DFT results

formula, space group, case, functional, remark, result, experimental value
monoclinic BeZnCd2SeTe3, Cm, -, GGA-PBEsol, -, electron effective mass m* 0.11 mₑ, -
monoclinic Sb2SeTe2, P2_1/m, -, r2SCAN+D3(BJ), -, volume 31.2 Å³ per atom, "Sb2SeTe2 (R-3m): volume 30.32 Å³/atom (302 K, diffraction)"
W2HfTiSi2Ge6, C2, -, r²SCAN, -, formation enthalpy -0.14 eV/atom, -
monoclinic ordered W0.5Mo0.5SeTe, Cm, -, HSE06+D3, -, calculated VBM–CBM gap 1.36 eV, -
tetragonal FeCo4Ga3, P4/mmm, "Cu-for-Fe substitution (CuFe), sublattice concentration 1/4", r²SCAN, doubtful, a-axis lattice constant 2.886 Å; c 11.13 Å; avg. dopant–NN distance (8 neighbors) 2.472 Å; volume change per atom 0.155 %, -
tetragonal Ca5Bi2O2, P4/mmm, -, GGA-PBEsol, -, formation enthalpy -1.85 eV/atom, -
tetragonal NbRh, P4/mmm, "In-for-Nb substitution (InNb), 6.25% In doping", r²SCAN, -, DOS within ~0.4 eV of EF 0.794 states/eV per atom, -
orthorhombic FrNa2Bi(010) surface, Pmmn, film 7.6 angstroms in thickness, r2SCAN+D3(BJ)-ATM+SOC, -, VBM depth below vacuum 2.42 eV, -